Computed values

Calculations on the (100) surface of ZrVSe4 in P21 (11.1 Å film) with HSEsol (remark: doubtful: the cells may differ in a second way, such as a distortion that only some of them made, so their differences needn't come from the stated change) yield a work function φ of 5.85 eV.
With HSE, we obtain for the (100) surface of Zr2Al3 in Fdd2 (9.6 Å film) a calculated VBM–CBM gap of 0.00 eV.
With GGA-PBEsol, we obtain for the (10-10) surface plane of GaCo3Ti2 in No. 164 (10.6 Å film) a work function φ of 4.16 eV.
Calculations on BaSr2BN3 in No. 123 with HSE yield a 50th-percentile optical transition energy of 6.604 eV.
Calculations on the (010) surface of HgZn2Se3 in Cc (18.5 Å film) with r2SCAN+rVV10 yield a calculated VBM–CBM gap of 1.20 eV.
Calculations on Ni2SiO4 in No. 227 with rigid-ion Morse (force field) yield a VRH shear modulus G of 109.4 GPa, an E_VRH of 277.7 GPa, a stiffness matrix element C11 of 329.4 GPa, a stiffness matrix element C12 of 136.6 GPa, a stiffness matrix element C44 of 119.0 GPa and a Poisson's ratio (Voigt–Reuss–Hill average) of 0.270. As measured, it has a shear modulus of 106 GPa (spinel, single crystal, 298 K), a C11 of 366 GPa (single crystal, 293 K, Brillouin spectroscopy), a C12 of 155 GPa (single crystal, 293 K, Brillouin spectroscopy) and a C44 of 106 GPa (spinel, single crystal, 298 K). As measured, Ni2SiO4 (olivine, Pnma) has a Poisson's ratio of 0.29 (single crystal, 298 K, Hill average of single-crystal constants, Brillouin scattering).
With r²SCAN, we obtain for a neutral Pd-site vacancy (11-fold site) in Sn4Ag2Ni3Pd3 in No. 10 (24-atom cell) an average nearest-neighbor outward relaxation at the defect site of -0.062 Å and a maximum host-atom displacement of 0.167 Å.
With SG4, we obtain for neutral Sn on the Nb site (site 2 of 2) in Nb2ZrSnS8 in No. 10 (24-atom cell) a DOS near EF (about ±0.4 eV) of 0.377 states/eV per atom.
Calculations on the (1 1 0) surface plane of KBr3 in No. 2 (10.9 Å film) with GGA-PBEsol yield a mean NN distance of 2.719 Å, a slab thickness between the outermost nuclei of 10.26 Å and a shortest interatomic distance of 2.485 Å.
Calculations on Rh substituting for Ir in UIr3B2 in P6/mmm (1 in 18) with PET-OMat-S (machine-learned potential) yield a substitution energy of -0.07 eV.
Calculations on Ba substituting for Ti in γ-TiAl in P4/mmm (1 in 16) with optB88-vdW (remark: doubtful: it includes the strain energy of another functional's geometry) yield a substitution energy of 4.17 eV.
Calculations on In2Cu2Se3S in No. 5 with PET-OMat-S (machine-learned potential) yield a formation energy of -0.45 eV/atom.
With HISS, we obtain for a C atom occupying a Si lattice site in high-pressure clinoenstatite (MgSiO3) in No. 15 (8.33% C) (remark: doubtful: the cell isn't fully relaxed) a calculated widest band gap in the vicinity of the Fermi level of 7.986 eV and a calculated ε(lowest unoccupied) − ε(highest occupied) of 7.986 eV. In the lab, undoped MgSiO3 (enstatite, Pbca) shows a band gap of 8.8 eV (300 K, normal-incidence specular reflectance).
With DFT-LDA, we obtain for the (0 1 0) surface plane of Al4CuAg2 in No. 44 (9.6 Å film) (remark: doubtful) a DOS near EF (about ±0.2 eV) of 0.408 states/eV per atom.
Calculations on a Rh atom occupying an In lattice site in Cu3Au-type InPt3 (1 in 8) with HSE yield a DOS near EF (about ±0.4 eV) of 0.608 states/eV per atom.
With PET-OMat-S (machine-learned potential), we obtain for FeCa3O4 in No. 221 a θD from elastic constants of 575.1 K.
Calculations on the (1 1 0) surface plane of Bi2MgBa2 in No. 36 (4.8 Å film) with HSE yield an ionization energy of 3.46 eV.
Calculations on the (11-20) surface of TaAl in P63/mmc (8.7 Å film) with GGA-PBEsol (remark: doubtful) yield a DOS near EF (about ±0.2 eV) of 0.740 states/eV per atom.
Calculations on a (110)-oriented film of CuHfSc2 (about 9 Å thick (on the ordered crystal's own axes)) with r²SCAN yield a work function φ of 3.27 eV.
Calculations on a (100)-oriented film of AgAu4Pd4 (about 8 Å thick (on the ordered crystal's own axes), with Cu for the outermost Au) with SCAN+rVV10 yield a DOS near EF (about ±0.2 eV) of 0.801 states/eV per atom.
Calculations on the (1 0 0) surface plane of AlInSe2 in No. 2 (14.8 Å film) with HSE yield an ionization energy of 5.14 eV.
With HSE, we obtain for CuAg2Co in No. 160 a net magnetic moment μ of 0.49 μB per atom.
Calculations on a Pb atom occupying an Ag lattice site (11-fold site) in Cu2Ag3La2 in No. 12 (1 in 12) with HSE12s yield a DOS near EF (about ±0.4 eV) of 0.506 states/eV per atom.
With r2SCAN+D3(BJ), we obtain for an As atom occupying a Se lattice site in MoTaS3Se in No. 160 (1 in 4) an a of 3.292 Å, a lattice parameter c of 36.40 Å, an average of the 3 shortest interatomic distances from the doping site of 2.548 Å and a relative change in volume per atom of -0.602 %.